trigonal GaSiCN in P3m1, at the lattice parameters of AlSiCN / PBEsol (remark: without LO-TO splitting) / top zone-centre optical mode: 815 cm^-1
orthorhombic NbZr₃N₄ in Pmm2 / r²SCAN+D3(BJ)-ATM / near-Fermi-level density of states (DOS, window half-width ≈ 0.2 eV): 0.373 states/eV per atom
GaAl2N3 in P3m1, at 4.5 GPa / PET-OMAD-S (machine-learned potential) / mean atomic volume: 10.5 A^3/atom
triclinic Al₂AgCuC₂O₂Cl₈ in P1, -0.75% [010] uniaxial strain / HSE06+D3(BJ) / calculated minimum vertical band gap: 5.475 eV
orthorhombic Ti₂WTaSi₄ in Pmm2 / SevenNet-l3i5 (machine-learned potential) (remark: without LO-TO splitting) / top zone-centre optical mode: 411 cm^-1
Hf2PdSi2 in Immm, at 1.5 GPa / HSEsol / calculated bandgap energy: 0.00 eV
orthorhombic Cu₂NiIr in Pmm2 / PBEsol / calculated bandgap energy: 0.00 eV
BaTe3 in P-421m / r2SCAN / mean atomic volume: 36.2 A^3/atom
Sc3N2S in Immm / HSE06 / enthalpy of formation: -1.94 eV per atom
rhombohedral Li₂NaP in R3m / LDA / calculated minimum vertical band gap: 0.486 eV
orthorhombic In₂PAs in Pmc2₁ / HSE06 / calculated minimum vertical band gap: 0.900 eV
Ti2Si2TeSe in P4mm, on the lattice of Zr2Si2TeSe / LDA+SOC (remark: doubtful: a control may not isolate what it is meant to, or may not be quite as described) / near-Fermi-level density of states (DOS, window half-width ≈ 0.2 eV): 0.258 states/eV per atom
orthorhombic GaIn₄As₅ in Imm2 / LAK / calculated minimum vertical band gap: 0.604 eV [measured: In0.8Ga0.2As (alloy, zinc blende, F-43m): band gap = 0.52 eV (film, 300 K, photoluminescence)]
monoclinic Pd₈NbTa₃ in C2/m / AM05 / mean atomic volume: 15.2 A^3/atom
tetragonal SnGeS₄ in I-4 / LDA (remark: doubtful: it relaxed to a cell whose proportions differ from the given one's by over 8%) / Debye temperature from elastic constants: 226.9 K
trigonal Ga₂In₄N₅As in P3m1 / PET-OMat-S (machine-learned potential) / modulus of rigidity (Hill average): 37.88 GPa / Hill-averaged Young's modulus: 101.2 GPa / elastic constant C11: 153.7 GPa / elastic constant C12: 58.70 GPa / elastic constant C13: 83.77 GPa / elastic constant C33: 168.4 GPa
tetragonal ScSF in P4/nmm, at the lattice parameters of YSF / GAM (remark: doubtful) / mean electronic dielectric constant ε∞: 8.110 / orientationally averaged refractive index in the long-wavelength limit: 2.848
rhombohedral Ag₄BaSb₂ in R-3m, at the lattice parameters of SrAg₄Sb₂ / HSE06 / calculated bandgap energy: 0.00 eV
Cd4S3Te in Pmn21 / HISS / harmonic mean of the directional hole effective masses: 0.453 m_e
orthorhombic As₂OS₂ in Cmc2₁ / MACE-MPA-0+D3(BJ) (machine-learned potential) / lowest optical phonon frequency at Γ (imaginary shown as negative): -28.45 cm^-1
orthorhombic ZnHgBeTe₃ in Imm2 / MACE-MPA-0 (machine-learned potential) (remark: without LO-TO splitting) / top zone-centre optical mode: 465 cm^-1
CsK2AgO2 in I4/mmm / LDA / calculated bandgap energy: 1.52 eV
tetragonal RuRh₂Ta in P4/mmm / rSCAN / near-Fermi-level density of states (DOS, window half-width ≈ 0.2 eV): 0.742 states/eV per atom / mean carrier speed at the Fermi energy: 4.921 10⁵ m/s
tetragonal CrV₅ in P4/mmm / AM05 / near-Fermi-level density of states (DOS, window half-width ≈ 0.2 eV): 1.530 states/eV per atom
orthorhombic VH (vanadium monohydride) in Cccm / PET-MAD-S 1.6 (machine-learned potential) / mean atomic volume: 7.9 A^3/atom
tetragonal AlCuOs in P4/nmm / PBEsol / near-Fermi-level density of states (DOS, window half-width ≈ 0.2 eV): 0.501 states/eV per atom / modulus of rigidity (Hill average): 103.3 GPa / Hill-averaged Young's modulus: 264.7 GPa / elastic constant C11: 371.2 GPa / elastic constant C12: 131.0 GPa / elastic constant C13: 162.6 GPa
orthorhombic ZnMgSe₂ in Pmma / PET-MAD-S 1.6 (machine-learned potential) / enthalpy of formation: -1.06 eV per atom
trigonal Zn₂MgSe₃ in P3m1 / PBEsol / enthalpy of formation: -0.83 eV per atom
rhombohedral MoVF₆ in R-3, uniaxially strained by +2.25% along [11-20], zero transverse strain / HISS (remark: without LO-TO splitting) / top zone-centre optical mode: 660 cm^-1
trigonal Pb₂AuNi in P-3m1 / r2SCAN / mean atomic volume: 21.9 A^3/atom
Y2SnS in R-3m / HSE06 / calculated bandgap energy: 0.00 eV
tetragonal ScCsFr₂F₆ in I4/m / PBEsol / conduction-band effective mass: 0.40 m_e